Computed values

At the MACE-MPA-0 (machine-learned potential) level, the point defect Ti_i^× in TiAs (titanium arsenide) in #194 (in the titanium-rich limit, using a cell of 32 atoms) (remark: doubtful) shows a formation energy E_f of 1.3 eV. Experiment gives RbF (Fm-3m) a band gap of 10.3 eV. According to DFT (PBE), rock-salt rubidium fluoride in #225 has a computed Eg of 5.5 eV. At the DFT (PBE) level, the (010) C1 N2 Nb2 W1 surface in #38 (film thickness 13.3 Å) shows a DOS within ~0.2 eV of EF of 0.351 states/eV per atom. At the DFT (PBEsol) level, the point defect v_Nb^× in 211 MAX phase Nb2CAl (32-atom cell, chemical potentials of the pure elements) shows a formation energy E_f of 4.3 eV.